SnTi2Te6 (P-31m) was studied in rVV10, where its bulk modulus equals 32 GPa.

HfPtSi (No. 216) was studied in DFT-PBEsol, where its bulk modulus equals 175 GPa.

Sr2CaAl3 (No. 123) was studied in SevenNet-0 (machine-learned potential), where its bulk modulus equals 28 GPa.

rock-salt ThN (No. 225) was studied in DFT-r2SCAN, where its bulk modulus equals 187 GPa. In experiments on it, the bulk modulus is 175 GPa (high-pressure X-ray diffraction).

BaLaZn4 (No. 191) was studied in PET-OMat-S (machine-learned potential), where its bulk modulus equals 34 GPa.

Within DFT-PBEsol, InPSSe3 (No. 1) is found to have a bulk modulus of 21 GPa.

Pt3CdAg (No. 10) was studied in PET-MAD-S 1.6 (machine-learned potential), where its bulk modulus equals 159 GPa.

WRhNi4 (F-43m) was studied in SevenNet-0 (machine-learned potential), where its bulk modulus equals 247 GPa.

Within DFT-PBEsol, Cu2P (No. 225) is found to have a bulk modulus of 139 GPa.

NaS2F2 (C2/m) was studied in DFT (LDA), where its bulk modulus equals 41 GPa.

Within DFT (LDA), KGaO2 (P63/mmc) is found to have a bulk modulus of 133 GPa.

Within DFT-PBEsol, In2Ga2P3Sb (No. 160) is found to have a bulk modulus of 65 GPa.

NiAl4Pb (No. 123) was studied in DFT-PBEsol, where its bulk modulus equals 61 GPa.

KRb3Cl4F4 (No. 38) was studied in SevenNet-l3i5 (machine-learned potential), where its bulk modulus equals 17 GPa.

Within DFT-PBEsol, MgGa2Te4 (I-4) is found to have a bulk modulus of 29 GPa.

NbNi2 (No. 63) was studied in SevenNet-0 (machine-learned potential), where its bulk modulus equals 203 GPa.